First-principles data

## CSi₇ [P3m1]
GFN1-xTB (tight binding) results
volume: 19 Å³/atom

## Sr₃Hf₂SnO₉ [P3̄m1]
PET-OMAD-S (machine-learned potential) results
volume: 14 Å³/atom

## In₂ClBr [Amm2]
PET-OMat-S (machine-learned potential) results
volume: 33 Å³/atom

## Sn₄C₃Ge [P3m1], -0.75% equibiaxial strain in (112̄0)
PET-MAD-S 1.6 (machine-learned potential) results
volume: 18 Å³/atom

## HfV3S4O4 [Cmmm]
DFT (PBE) results
volume: 14 Å³/atom

## BaCaPd₄Sb₄ [I4/mmm]
PET-OMAD-S (machine-learned potential) results
volume: 23 Å³/atom

## GaB4As5 [Imm2], at 0.5 GPa
DFT (PBEsol) results
volume: 15 Å³/atom

## Pt₂AgNiSi₄ [Pm]
DFT (PBE) results
volume: 15 Å³/atom

## 3C-silicon carbide [F4̄3m], uniaxial strain ε = +2.4% along [110]
Tersoff (force field) results
volume: 10 Å³/atom
experiment: unstrained SiC (F-43m): volume = 10.35 Å³/atom (diffraction)

## Ba₂BiNbO₆ [Amm2]
MACE-MPA-0 (machine-learned potential) results
volume: 17 Å³/atom

## vacancy-ordered double perovskite cesium hexachloroplatinate [Fm3̄m], +1.5% equibiaxial strain in (001)
DFT (PBEsol) results
volume: 30 Å³/atom
experiment: unstrained Cs2PtCl6 (Fm-3m): volume = 29.35 Å³/atom (diffraction)

## tetradymite-type Sb₂SeTe₂
PBE+D3(BJ) results
volume: 30 Å³/atom
experiment: volume = 30.32 Å³/atom (302 K, diffraction)

## Zr₂OsCu [P4/mmm], uniaxial strain ε = -0.8% along [110]
DFT (PBE) results
volume: 18 Å³/atom

## HfTa₂Nb₂C₅ [P1̄], ordered, space group C2/m
PET-OMAD-S (machine-learned potential) results
volume: 11 Å³/atom

## Pb3TiO5 [I4/mcm]
SevenNet-l3i5 (machine-learned potential) results
volume: 16 Å³/atom

## Ta₂Co [I4/mcm]
DFT (PBE) results
volume: 16 Å³/atom
experiment: volume = 15.49 Å³/atom (diffraction)

## Cd₄S₃Se [R3̄m], under 1.5 GPa
PET-OMAD-S (machine-learned potential) results
volume: 20 Å³/atom

## LaScFe₄ [F4̄3m]
SevenNet-0 (machine-learned potential) results
volume: 16 Å³/atom

## Ni₃Zn₂Al [P4/mmm], uniaxial strain ε = +2.4% along [110]
PET-OMAD-S (machine-learned potential) results
volume: 12 Å³/atom

## HgZnSeTe [R3m], uniaxial strain ε = -1% along [0001]
Stillinger-Weber (force field) results
volume: 28 Å³/atom

## La₂Mn₂SnO₉ [C2/m]
PBE+U results
volume: 13 Å³/atom

## VPtS2Se2 [P-3m1]
PBE+D3(BJ) results
volume: 19 Å³/atom

## WMoP₂As₂ [Cm], +1% equibiaxial strain in (100)
PET-OMAD-S (machine-learned potential) results
volume: 16 Å³/atom

## Si2C3 [R3m]
rVV10 results
volume: 10 Å³/atom

## TaNbW₄ [F4̄3m]
SevenNet-0 (machine-learned potential) results
volume: 17 Å³/atom

## WMoO₆ [P2₁], uniaxial strain ε = +3% along [100]
SevenNet-l3i5 (machine-learned potential) results
volume: 15 Å³/atom

## Hf3ZrO8 [P1]
DFT (r2SCAN) results
volume: 11 Å³/atom

## W₅Mo₂N₇ [P6̄m2], uniaxial strain ε = -2% along [0001]
PET-OMat-S (machine-learned potential) results
volume: 10 Å³/atom

## InAlAsSb [Pmm2]
PET-OMat-S (machine-learned potential) results
volume: 30 Å³/atom

## Al3SbAs2 [P3m1]
DFT (PBE) results
volume: 26 Å³/atom

## Pb8Se7Te [C2/m], +1% biaxial strain in the (100) plane
DFT (PBEsol) results
volume: 29 Å³/atom

## NbTi₃O₈ [Immm], -0.5% equibiaxial strain in (001)
GFN1-xTB (tight binding) results
volume: 9 Å³/atom